| formula | symmetry | system | functional | remark | volume [Å³ per atom] | observed |
|---|---|---|---|---|---|---|
| W$_2$Mn$_3$Au | P6$_3$/mmc, no. 194 | - | r2SCAN | doubtful | 13 | - |
| CoPt$_7$ | I4/mmm, no. 139 | (001)-plane biaxial strain: +0.8% | PBEsol | - | 15 | - |
| BaSrNiSbO$_6$ | F$\bar{4}$3m, no. 216 | (001)-plane biaxial strain: +1% | PET-MAD-S 1.6 (machine-learned potential) | - | 13 | - |
| GaAlSTeSe | P1 | - | HSE06 | - | 27 | - |
| anti-Ruddlesden–Popper Ca$_4$As$_2$O | - | (100)-plane biaxial strain: +1.5% | r2SCAN | - | 23 | - |
| C$_{18}$H$_{10}$Cl$_2$N$_2$O$_4$ | P2$_1$/c, no. 14 | pressure: 4 GPa | rVV10 | - | 9 | C18H10Cl2N2O4 (P21/c) at ambient pressure: volume = 10.73 Å³/atom (305 K, diffraction) |
| Mg$_2$Pb$_3$GeSn$_2$Te$_8$ | C2/m, no. 12 | - | r2SCAN | - | 31 | - |
| Hg$_7$Se$_6$Te | R3m, no. 160 | pressure: 1.5 GPa | PBEsol | - | 29 | - |
| MgRuCo2C | P4/mmm | -1.5% biaxial strain in the (001) plane | LDA | - | 11 | - |
| Y3Ta2N5O2 | I4/mmm | - | r2SCAN | - | 13 | - |
| BaPb$_2$Te$_3$ | P$\bar{3}$m1, no. 164 | (0001)-plane biaxial strain: -1% | r2SCAN | - | 38 | - |
| Cu$_6$In$_2$BiSb | P$\bar{6}$m2, no. 187 | - | optPBE-vdW | - | 19 | - |
| Al$_3$PAs$_2$ | I$\bar{4}$m2, no. 119 | - | PBEsol | - | 22 | - |
| ScCo$_2$Sn | Pm$\bar{3}$m, no. 221 | - | PBEsol | - | 15 | ScCo2Sn (Fm-3m): volume = 14.81 Å³/atom (diffraction) |
| Pb$_3$S$_2$Te | P6$_3$mc, no. 186 | - | SevenNet-0 (machine-learned potential) | - | 38 | - |
| In6N3PAs2 | P3m1 | P3m1 order with 17% unlike pairs | r2SCAN | - | 21 | - |
| Ruddlesden-Popper distrontium stannate | I4/mmm, no. 139 | -3% axial strain in the [110] direction | HSE06 | - | 15 | - |
| tellurium(IV) oxide | P4$_2$/mbc, no. 135 | - | r²SCAN+D3(BJ) | - | 16 | TeO2 (P41212): volume = 14.66 Å³/atom (diffraction) |
| LuLi$_6$Se$_8$ | Fm$\bar{3}$m, no. 225 | - | PET-OMat-S (machine-learned potential) | - | 29 | - |
| RePd$_2$Co | I4/mmm, no. 139 | - | PBEsol | - | 13 | - |
| Na$_3$RhO$_4$ | I4/mmm, no. 139 | - | r2SCAN | - | 13 | - |
| PtNi$_3$Cu$_3$Al | R3m, no. 160 | - | MACE-MPA-0 (machine-learned potential) | - | 12 | - |
| VMn$_2$GaO$_6$ | R3, no. 146 | (0001)-plane biaxial strain: -1.6% | MACE-MPA-0 (machine-learned potential) | - | 11 | - |
| Sr$_4$Te$_3$S | Pm$\bar{3}$m, no. 221 | -1% axial strain in the [001] direction | PBEsol | - | 34 | - |